How well do first-principles methods describe COSCl2 (P21/c)?

Volume
- experiment: 22.16 Å³/atom (130 K, diffraction)
- calculated, rVV10: 20.94 Å³/atom
- calculated, vdW-DF2: 21.84 Å³/atom
- calculated, HSE06+D3(BJ): 22 Å³/atom
- calculated, r²SCAN+D3(BJ): 21.36 Å³/atom
- calculated, r²SCAN+rVV10: 20.81 Å³/atom
- calculated, r²SCAN+D4: 21.54 Å³/atom